Simulation summary

TaZn3 (P-6m2); r2SCAN; DOS within ~0.2 eV of E_F: 0.482 states/eV per atom; mean Fermi velocity ⟨v_F⟩: 5.425 10⁵ m/s; Hill-averaged shear modulus G_H: 43.04 GPa; Hill Young's modulus E_H: 115.3 GPa; second-order elastic constant C11: 162.8 GPa; second-order elastic constant C12: 119.9 GPa
Mn₃Ge (Pm3̄m), uniaxially strained by +1.5% along [001]; PBEsol; DOS within ~0.2 eV of E_F: 1.122 states/eV per atom; mean Fermi velocity ⟨v_F⟩: 1.877 10⁵ m/s; spin polarisation near the Fermi level: 60.50 %; maximum local spin moment: 1.691 Bohr magnetons; magnetocrystalline anisotropy energy E_MCA (positive favors an easy axis): -0.029 meV/atom; magnetocrystalline anisotropy energy density (positive for an easy axis): -0.403 MJ/m³; vs experiment: Mn3Ge (P63/mmc): ordered moment 2.5 μB (for Mn, roughly, at 100 K, by neutron diffraction, on a powder); unstrained Mn3Ge (D0_22, I4/mmm): magnetic anisotropy constant 0.91 MJ/m³ (298 K)